Computed values

| crystal | symmetry | case | method | remark | result | measured |
|---|---|---|---|---|---|---|
| cubic TiPt2Al | Fm-3m, cubic | - | PET-OMAD-S (machine-learned potential) | without LO-TO splitting | highest zone-center phonon 271 cm⁻¹ | - |
| tetragonal Ag5Li3 | P4/mmm, tetragonal | at a pressure of 9 GPa | optB88-vdW | - | density of states within about 0.2 eV of the Fermi level 0.323 states/eV per atom | - |
| monoclinic Pt6Cu3AlIn2 | C2/m, monoclinic | - | PET-OMat-S (machine-learned potential) | - | lowest optical phonon at the zone centre (negative if imaginary) 52.15 cm⁻¹ | - |
| rhombohedral TiGaH6 | R-3m, rhombohedral | - | PBEsol+DMFT | - | largest lasting moment of a d shell in the paramagnet 0.118 μB; largest instantaneous moment of a d shell 1.589 μB; mass enhancement of the quasiparticles 1.162 | - |
| trigonal Ca3HfMn2O9 | P-3m1, trigonal | - | r2SCAN | - | volume 11.3 Å³ per atom | - |
| NiAs-type IrSn | - | +0.75% isotropic strain within the (11-20) plane | PBEsol | - | calculated band gap 0.00 eV | - |
| orthorhombic SnSi5 | C222, orthorhombic | - | GFN1-xTB (tight binding) | - | shear modulus (Hill average) 36.33 GPa; Young's modulus (Hill average) 94.73 GPa; Poisson's ratio (Hill average) 0.304; Vickers hardness (empirical estimate) 5.486 GPa; longitudinal speed of sound in a polycrystal 6.466 km/s; transverse speed of sound in a polycrystal 3.433 km/s | - |
| beta-B2O3 | Cmc21 | - | MACE-MPA-0 (machine-learned potential) | - | energy relative to the P3121 structure 9.36 meV/atom | - |
| hexagonal Ti4C2AsSe | P-6m2, hexagonal | - | PET-MAD-S 1.6 (machine-learned potential) | - | shear modulus (Hill average) 121.5 GPa; Young's modulus (Hill average) 286.0 GPa; elastic constant C11 279.3 GPa; elastic constant C12 72.63 GPa; elastic constant C13 76.64 GPa; elastic constant C33 321.5 GPa | - |
| rhombohedral CdTi2C | R-3m, rhombohedral | cell parameters taken from MgTi2C | PBEsol | - | calculated band gap 0.00 eV | - |
| Yb2Eu2Bi2O | I4/mmm | +3% biaxial strain in the (001) plane | PBEsol | - | lattice constant a 4.801 Å; lattice constant c 16.28 Å; density 9.591 g/cm³; mean distance to the nearest neighbour 2.708 Å; shortest distance from Bi to its first shell of neighbours 3.270 Å; longest distance from Bi to its first shell of neighbours 3.417 Å | - |
| orthorhombic CaTaNO2 | Imma, orthorhombic | - | SevenNet-0 (machine-learned potential) | - | lowest optical phonon at the zone centre (negative if imaginary) -220.7 cm⁻¹ | - |
| hexagonal MnSe | P63/mmc, hexagonal | - | WC | - | largest spin moment on one atom 3.868 μB | - |
| rhombohedral NbWS3Se | R3m, rhombohedral | - | vdW-DF2 | - | calculated band gap 0.00 eV | - |
| tetragonal PbGeSi4N8 | I-4, tetragonal | - | RS-DDH | - | calculated band gap 3.49 eV | - |
| trigonal AgCuAu3Sn3 | P3m1, trigonal | +1.5% isotropic strain within the (10-10) plane | PBEsol | - | volume 20.8 Å³ per atom | - |
| tetragonal LaAsS4 | I41/a, tetragonal | - | r2SCAN | - | electron effective mass 0.58 electron masses | - |
| NpCo2Si2 | I4/mmm | - | r2SCAN | not the ground state | magnetic moment 0.79 μB per atom | - |
| rhombohedral ScFeCr2O6 | R3, rhombohedral | - | BLYP | not the ground state | largest spin moment on one atom 3.707 μB | - |
| tetragonal Mn3FeNi2 | P4/mmm, tetragonal | - | vdW-DF-cx | - | density of states within about 0.2 eV of the Fermi level 0.980 states/eV per atom; spin polarisation near the Fermi level 7.64 %; largest spin moment on one atom 3.440 μB | - |
| cubic LaO2 | Fm-3m, cubic | - | SevenNet-l3i5 (machine-learned potential) | - | volume 15.9 Å³ per atom | - |
| tetragonal Fe2VCSn | P4/mmm, tetragonal | - | WC | not the ground state | density of states within about 0.2 eV of the Fermi level 0.932 states/eV per atom; spin polarisation near the Fermi level -28.79 %; largest spin moment on one atom 1.770 μB | - |
| orthorhombic SrSnO3 | Imma, orthorhombic | - | DD-PBE0 | - | calculated band gap 4.00 eV | SrSnO3 (Pnma): band gap = 4.1 eV |
| triclinic TaNb2MoC4 | P1, triclinic | Cm-type ordering | r2SCAN | doubtful: the cells may differ in a second way, such as a distortion that only some of them made, so their differences needn't come from the stated change | density of states within about 0.4 eV of the Fermi level 0.292 states/eV per atom; energy relative to the C2/m order -2.828 meV/atom | - |